Calculations on NbMoPd (P4/nmm) with HSE yield a volume per atom of 16 Å^3/atom.
With PET-OMat-S (machine-learned potential), we obtain for ZnAuZr2 (P4/mmm) (remark: without LO-TO splitting) a highest phonon wavenumber at q = 0 (without LO–TO splitting) of 184 cm^-1.
With Stillinger-Weber (force field), we obtain for Zn5SSe4 (I-4) a volume per atom of 22 Å^3/atom.
Calculations on NaLiZrSe3 (C2/m) with r²SCAN (remark: without LO-TO splitting) yield a highest phonon wavenumber at q = 0 (without LO–TO splitting) of 278 cm^-1.
With DFT-LDA, we obtain for La3Te2S (P-3m1) a near-Fermi-level density of states (DOS, window half-width ≈ 0.2 eV) of 0.644 states/eV per atom.
Measurements on CdS (P63mc) find a band gap of 2.42 eV (bulk). Calculations on CdS (R3m) with vdW-DF-cx yield a calculated minimum direct band gap of 1.056 eV.
Calculations on magnesium wolframate (C2/c) with r2SCAN+rVV10 yield an electron effective mass m* of 2.11 m0.
Calculations on Al5InAs3Sb3 (P3m1) (biaxial ε∥ = -1.5%, (11-20) plane) with GGA-PBEsol yield a calculated energy gap of 0.3 eV.
Calculations on NaHgSbSe4 (I-4) (on the lattice of NaHgSbS4) with WC yield a calculated minimum direct band gap of 1.080 eV.
With HSE, we obtain for La2Sr (I4/mmm) (remark: doubtful: it includes the strain energy of another functional's geometry) a formation enthalpy of 0.1 eV/atom.
Calculations on FeCo2AlC (P4/mmm) (-1% biaxial strain in the (100) plane) with WC yield a magnetization M of 0.2 μB per atom.
Experimentally, unstrained PbO2 (Pbcn) has a volume of 13.49 Å³/atom (diffraction). With DFT-LDA, we obtain for alpha-PbO2 (Pbcn) (-0.5% uniaxial strain along [100]) a volume per atom of 13 Å^3/atom.
With LDA+SOC, we obtain for InAl4NAs4 (R3m) a calculated energy gap of 0.0 eV.
Calculations on BaCu2 (P6/mmm) (on the lattice of BaAu2) with HSE yield a near-Fermi-level density of states (DOS, window half-width ≈ 0.2 eV) of 0.325 states/eV per atom and a Fermi-surface average of vF of 5.946 10⁵ m/s.
With HISS, we obtain for HgCd2MgTe4 (P-42m) (external pressure of 4 GPa) (remark: without LO-TO splitting) a highest phonon wavenumber at q = 0 (without LO–TO splitting) of 286 cm^-1.
With GFN1-xTB (tight binding), we obtain for Al7P2As3Sb2 (R3m) a lowest optical phonon frequency at Γ (imaginary shown as negative) of -36.14 cm^-1.
Calculations on HfSi3C4 (R3m) with r²SCAN yield a density of 5.532 g/cm³, a mean distance to the closest neighbouring atom of 1.919 Å, a lattice parameter along the a axis of 3.181 Å, a lattice parameter c of 31.95 Å and a ⟨d⟩ from the Hf site to its 4 NNs of 2.107 Å.
Calculations on Sn2Mg2P3As (C2) (+2.25% (001) biaxial strain, out-of-plane dimension fixed) with r²SCAN yield an E_strain of 10.79 meV/atom and a mean biaxial stress (tension positive) of 2.865 GPa.
Calculations on InAlZnY3 (I4/mmm) with SG4 yield a formation enthalpy of -0.4 eV/atom.
Calculations on Al2PAs (R-3m) with HSE yield a near-Fermi-level density of states (DOS, window half-width ≈ 0.2 eV) of 0.229 states/eV per atom.
Calculations on Al4CuRu (P3m1) with PET-OMAD-S (machine-learned potential) yield a VRH shear modulus G of 42.71 GPa, a Hill-averaged Young's modulus of 113.2 GPa, an elastic stiffness constant C11 of 181.0 GPa, an elastic stiffness constant C12 of 81.20 GPa, an elastic stiffness constant C13 of 75.04 GPa and an elastic stiffness constant C33 of 148.9 GPa.
With PET-MAD-S 1.6 (machine-learned potential), we obtain for Al4InPSb4 (I-4) (remark: without LO-TO splitting) a highest phonon wavenumber at q = 0 (without LO–TO splitting) of 376 cm^-1.
With PET-MAD-S 1.6 (machine-learned potential), we obtain for GaRh7 (Fm-3m) (under uniaxial strain of +2.4% in the [001] direction, other dimensions fixed) a lowest optical phonon frequency at Γ (imaginary shown as negative) of 75.67 cm^-1.
With HSE06+D3(BJ), we obtain for Zr2SSeTe2 (P3m1) (+0.8% uniaxial strain along [11-20]) a near-Fermi-level density of states (DOS, window half-width ≈ 0.2 eV) of 0.175 states/eV per atom, an E_strain of 0.464 meV/atom and a uniaxial stress (+ tensile, − compressive) of 0.750 GPa.
With r2SCAN+D3(BJ), we obtain for Mo3TaS4Se2Te2 (P3m1) a K0 of 52 GPa.
Calculations on ZrMg2N2 (P-3m1) (under uniaxial strain of -3% in the [0001] direction) with GGA-PBEsol (remark: without LO-TO splitting) yield a highest phonon wavenumber at q = 0 (without LO–TO splitting) of 485 cm^-1.
With GFN1-xTB (tight binding), we obtain for SnGe (F-43m) (at 0.5 GPa) a volume per atom of 28 Å^3/atom.
Calculations on Ba4PI4Br (C2/m) with r²SCAN yield a total (electronic + ionic) dielectric constant of 8.
Calculations on In2AgLiTe4 (I-4) (keeping the LiAgGa2Te4 lattice) with GGA-PBEsol yield a calculated energy gap of 1.1 eV.
With r²SCAN, we obtain for tetragonal silver tetraiodocadmate (I-42m) (+2.4% (100) biaxial strain, out-of-plane dimension fixed) (remark: without LO-TO splitting) a highest phonon wavenumber at q = 0 (without LO–TO splitting) of 136 cm^-1.
Experimentally, Si0.5Ge0.5 (diamond-type random alloy, Fd-3m) has a highest zone-centre phonon of 490 cm⁻¹ (film, 300 K, Raman scattering). Calculations on SiGe (P-6m2) (sheared by +3.6% between the [0001] and [11-20] axes) with PET-OMat-S (machine-learned potential) (remark: without LO-TO splitting) yield a highest phonon wavenumber at q = 0 (without LO–TO splitting) of 447 cm^-1.
Calculations on GaAl2InBAs5 (Cm) (biaxial ε∥ = +2%, (001) plane) with GGA-PBEsol (remark: without LO-TO splitting) yield a highest phonon wavenumber at q = 0 (without LO–TO splitting) of 580 cm^-1.